Computed values

colquiriite LiCaAlF6 | r2SCAN+rVV10 | mass per unit volume: 3.04 g cm⁻³ | formation energy with respect to competing phases: -15 meV per atom | cohesive energy of the solid: 5.33 eV atom⁻¹ [experiment: density 2.94 g/cm³ (colquiriite, measured specific gravity)]
orthorhombic GdNiO3, (121) facet | RPBE | E_ads(O) from RPBE: 1.216 eV | energy of adsorption of OOH (GGA-RPBE): 3.14 eV | RPBE-calculated ΔE_ads(O) − ΔE_ads(OOH): -1.92 eV
Hf3GeO8 (space group I-42m) | DFT (r2SCAN) | V/N: 10.8 A^3/atom
Sc2Si2O7 (space group No. 2), (010) facet | DFT (r2SCAN) | surface formation energy: 1.09 J m-2
AgZnInTe3 (space group Cm) | the study of doping limits (r2SCAN+rVV10, against HSE06's band edges) | upper limit of the Fermi level under n-type doping, measured down from the CBM: 0.35 eV | lowest Fermi level attainable by p-type doping, referenced to the VBM: -0.04 eV | lower of the n-type and p-type doping limits: -0.04 eV
Pb2TeCl2 (space group No. 164) | r2SCAN+rVV10 | elongation of the crystal's equilibrium form: 1 | flatness of the Wulff polyhedron: 1.63 | proportion of the equilibrium particle surface occupied by the dominant facet type: 35 % | weighted surface energy of the Wulff shape: 0.27 J m-2 | 5 nm particle formation energy: -0.946 eV atom⁻¹ | Wulff crystal sphericity: 0.89
Rb2CaF4 (space group No. 139) | DFT (r2SCAN) | mass per unit volume: 3.48 g cm⁻³ | formation energy with respect to competing phases: 6 meV per atom | cohesive energy of the solid: 4.49 eV atom⁻¹
wurtzite InP (space group No. 186), interstitial Zn atom | the study of a defect (r2SCAN+rVV10, against HSE06's band edges) | ΔEf of the defect at midgap under optimal growth conditions for its formation: 1.79 eV | energy to form the interstitial from its elemental reservoir at a mid-gap Fermi level: 1.79 eV
KSn3As3 (space group No. 62) | r2SCAN+rVV10 | lowest energy change on exchanging the positions of two dissimilar atoms: 0.86 eV
CaLa5Se8 (space group No. 82) | r2SCAN+rVV10 | E_form: -2.33 eV atom⁻¹
Na2Ti2Sb2O (space group No. 139) | DFT (r2SCAN) | net spin moment: 0.00 μ_B/atom
NbTe2 (space group No. 194), no spin | r2SCAN+D4 | V/N: 27.8 A^3/atom [experiment: NbTe2 (C2/m): volume 26.20 Å³/atom (diffraction)]
SrV4O9 (space group No. 85), neutral vanadium vacancy defect | r2SCAN+U | M_tot(with vacancy) − M_tot(pristine): 1 Bohr magnetons
GdPdCd (space group No. 189) | DFT (r2SCAN) | mass per unit volume: 9.47 g cm⁻³ | formation energy with respect to competing phases: -8 meV per atom | cohesive energy of the solid: 3.75 eV atom⁻¹ | Fermi-level density of states: 0.60 per eV per atom
Ti2GeO6 (space group No. 72), (121) facet | r2SCAN+rVV10 | surface formation energy: 0.93 J m-2
NiZnSb2 (space group P-3m1) | DFT (r2SCAN) | E_form: -0.13 eV atom⁻¹